r²SCAN gives CsLiAu2Cl6 (I-4m2, No. 119) (at 3 gigapascals) (remark: doubtful) a mean nearest-neighbour (NN) spacing of 2.577 angstrom.

WC predicts that CoV2S2Se2 (Cm, No. 8) (remark: doubtful: it includes the strain energy of another functional's geometry) has a ΔEf of -0.83 eV atom⁻¹.

GGA-PBEsol predicts that alpha-diniobium carbide (Pnma, No. 62) has a unit cell dimension a of 10.85 angstrom, a length of lattice vector b of 3.068 angstrom, a lattice constant c of 4.942 angstrom, a mass density of 7.986 g/cc, a mean nearest-neighbour (NN) spacing of 2.163 angstrom and a smallest first-neighbour distance of niobium of 2.163 angstrom. Measurements on Nb2C (Mo2C type, hexagonal, P63/mmc) find a density of 7.85 g/cm³ (calculated from the lattice).

r²SCAN predicts that SnGeSSe (P2_1/m, No. 11) has a computed E_gap of 0.78 eV.

GGA-PBE gives a 2D sheet of GeSSe a valence band maximum below the vacuum level of 5.77 eV.

HSE06@PBE predicts that wurtzite aluminum antimonide has a computed E_gap of 1.50 eV. In the lab, AlSb (sphalerite, F-43m) shows a band gap of 1.6 eV (298 K).

GGA-PBEsol predicts that ilmenite-type sodium niobate has a computed Eg^dir of 4.185 eV. Experiment gives NaNbO3 (Pbcm) a smallest direct gap of 4.45 eV (295 K, spectroscopic ellipsometry).

r²SCAN gives Sr2NbTiO6 (P4/mmm, No. 123) (at 4 gigapascals) a N(E) within ~0.2 eV of EF of 0.189 states/eV per atom.

HSE06@PBE gives Cd5HgS2Se4 (P3m1, No. 156) ((0001) plane strained biaxially by +2.4%, remaining dimensions unchanged) a computed Eg^dir of 0.972 eV.

MACE-MPA-0 (machine-learned potential) predicts that ScNbN2Br2 (P-6m2, No. 187) has a cell volume per atom of 18.8 Å^3/atom.

GGA-PBEsol predicts that FeWSn2 (P2_1, No. 4) (+2.4% (010) biaxial strain) has a magnetization M of 0.53 μ_B/atom.

GGA-PBEsol gives In4AlAs5 (I-4m2, No. 119) a cell volume per atom of 27.0 Å^3/atom.

r²SCAN predicts that Cd5S4Te (I-4m2, No. 119) has a me* of 0.13 m₀.

GGA-PBE gives CdZn3O4 (Amm2, No. 38) (remark: doubtful: the gap is so narrow that the bands may be inverted) a harmonic average of the effective mass of holes over crystal directions of 0.172 m₀.

PET-OMat-S (machine-learned potential) gives VSn2 (P6422) a cell volume per atom of 19.8 Å^3/atom. As measured, VSn2 (Fddd) has a volume of 20.24 Å³/atom (diffraction).

GW (G₀W₀@PBE) gives Mg4SSeTe2 (P-42m, No. 111) (+1% (001) biaxial strain) a computed Eg^dir of 3.079 eV.